{"formula": "cubic CsPbBr3", "sg": "Pm-3m, #221", "case": "+2% uniaxial deformation along [110], cell otherwise fixed", "xc": "DFT-PBEsol", "average nearest-neighbor distance ⟨dNN⟩ [Å]": 3.196, "d_min(Br–first shell) [Å]": 2.941, "distance from Br to its farthest first-shell neighbor [Å]": 2.970}
{"formula": "PbSi5C4Ge2", "sg": "P3m1, #156", "xc": "GFN1-xTB (tight binding)", "D(E) averaged from about 0.4 eV below to about 0.4 eV above EF [states/eV per atom]": 0.354}
{"formula": "MgZn2O3", "sg": "P3m1, #156", "case": "17% unlike-species pairs, P3m1 ordering", "xc": "BLYP", "E_form [eV per atom]": -2.08}
{"formula": "Ga2InB3As6", "sg": "P3m1, #156", "xc": "rev-vdW-DF2", "lattice constant a [Å]": 3.486, "c-axis length [Å]": 19.85, "density ρ [g/cm³]": 5.851, "average nearest-neighbor distance ⟨dNN⟩ [Å]": 2.295}
{"formula": "AlPN2", "sg": "R3m, #160", "case": "fixed AlBN2 cell", "xc": "DFT-PBEsol", "D(E) averaged from about 0.2 eV below to about 0.2 eV above EF [states/eV per atom]": 0.187, "average vF [10⁵ m/s]": 3.559}
{"formula": "Pt2Au", "sg": "P-3m1, #164", "xc": "DFT-PBE", "volume per atom [A^3/atom]": 16.3}
{"formula": "Ba3ZrTi2O9", "sg": "Amm2, #38", "xc": "DFT-r2SCAN", "computed min. direct gap [eV]": 2.707}
{"formula": "delta-CsPbI3", "case": "sheared by +2.4% between the [001] and [010] axes", "xc": "SevenNet-l3i5 (machine-learned potential)", "E(ε) − E(0) [meV atom⁻¹]": 0.345, "tangential stress [GPa]": 0.095}
{"formula": "Mg5SnO6", "sg": "C2/m, #12", "xc": "DFT-PBE", "harmonic mean of the directional hole effective masses [m_0]": 1.470}
{"formula": "GaB3N3P", "sg": "Pmm2, #25", "xc": "GFN1-xTB (tight binding)", "frequency of the lowest Γ-point optical mode (negative values denote imaginary frequencies) [1/cm]": -214.3}
{"formula": "thortveitite-type In2Ge2O7", "sg": "C2/m", "case": "+2.4% uniaxial strain along [001], other dimensions held", "xc": "PBE+D3", "harmonic mean of the directional hole effective masses [m_0]": 1.360}
{"formula": "Ge2Sc2SeTe4", "sg": "Cm, #8", "xc": "r²SCAN+rVV10", "harmonic mean of the directional hole effective masses [m_0]": 0.155}
{"formula": "Hf3ZrO8", "sg": "P-43m, #215", "xc": "PBEsol+U", "electron band mass [m_0]": 1.03}
{"formula": "BaCuPbO4", "sg": "I4mm, #107", "case": "(100)-plane biaxial strain: +0.75%", "xc": "PET-MAD-S 1.6 (machine-learned potential)", "volume per atom [A^3/atom]": 14.1}
{"formula": "AgAsO3", "sg": "C2/c, #15", "case": "sheared by +5.4% between the [100] and [010] axes", "xc": "PBE+D4", "computed bandgap [eV]": 0.77}
{"formula": "Tl2Y2S3O", "sg": "Pm, #6", "case": "(001)-plane biaxial strain: +2%", "xc": "HSE06@PBE", "computed min. direct gap [eV]": 2.546}
{"formula": "CuNiSn", "sg": "I4/mmm", "xc": "DFT-PBEsol", "E_form [eV per atom]": -0.08}
{"formula": "PdRu5GeSi5", "sg": "Pmm2, #25", "case": "fixed PdNi5GeSi5 cell", "xc": "WC", "D(E) averaged from about 0.4 eV below to about 0.4 eV above EF [states/eV per atom]": 0.664}
{"formula": "Cs2ClBr", "sg": "P4/mmm, #123", "case": "(001)-plane biaxial strain: +1.2%", "xc": "DFT-PBEsol", "computed min. direct gap [eV]": 4.617}
{"formula": "LaY4N5", "sg": "R-3m, #166", "xc": "DFT-r2SCAN", "volume per atom [A^3/atom]": 15.4}
{"formula": "PdCoSi", "sg": "Amm2, #38", "xc": "DFT-PBE", "D(E) averaged from about 0.2 eV below to about 0.2 eV above EF [states/eV per atom]": 0.732, "spin polarisation in the vicinity of the Fermi level [%]": -33.51, "highest spin magnetic moment among all atomic sites [Bohr magnetons]": 0.737}
{"formula": "Ru6Ir", "sg": "P-3m1, #164", "xc": "DFT-PBEsol", "volume per atom [A^3/atom]": 13.4}
{"formula": "Mg2PbSn2S5", "sg": "I4/mmm, #139", "xc": "SevenNet-0 (machine-learned potential)", "volume per atom [A^3/atom]": 22.9}
{"formula": "Ge2AlTaO6", "sg": "P4/mmm, #123", "xc": "MACE-MPA-0 (machine-learned potential)", "frequency of the lowest Γ-point optical mode (negative values denote imaginary frequencies) [1/cm]": -254.3}
{"formula": "alpha-Cr2O3", "xc": "PET-OMat-S (machine-learned potential)", "volume per atom [A^3/atom]": 10.3, "experiment": "volume 9.64 Å³/atom (diffraction)"}
{"formula": "Bi2As2SeTe5", "case": "sheet", "xc": "rSCAN", "computed bandgap [eV]": 0.83}
{"formula": "VNbC2", "sg": "P4/mmm, #123", "xc": "DFT-PBE", "frequency of the lowest Γ-point optical mode (negative values denote imaginary frequencies) [1/cm]": 219.2}
{"formula": "In4S5Se", "sg": "C2", "case": "+0.5% uniaxial strain along [100]", "xc": "HSE06@PBE", "remark": "doubtful: the step to a band edge, which was taken from another method's bands, may not hold here", "computed min. direct gap [eV]": 1.386}
{"formula": "RbLi3O2", "sg": "P-3m1", "xc": "DFT-PBE", "density ρ [g/cm³]": 1.826, "average nearest-neighbor distance ⟨dNN⟩ [Å]": 2.046, "lattice constant a [Å]": 5.290, "c-axis length [Å]": 5.190, "average of the 2 shortest interatomic distances from the Li site [Å]": 1.753}
{"formula": "CeSi", "sg": "Pnma", "case": "-2% uniaxial strain along [010]", "xc": "DFT-PBE", "computed bandgap [eV]": 0.00, "experiment": "unstrained CeSi (FeB type, Pnma): band gap 0 eV (a metal, no gap)"}
{"formula": "smithsonite (ZnCO3)", "sg": "R-3c, #167", "xc": "DFT-PBE", "ε(0)": 10.8, "experiment": "static permittivity 9.5 (smithsonite)"}
{"formula": "HfCu3", "sg": "P63/mmc", "xc": "PET-OMat-S (machine-learned potential)", "volume per atom [A^3/atom]": 14.6}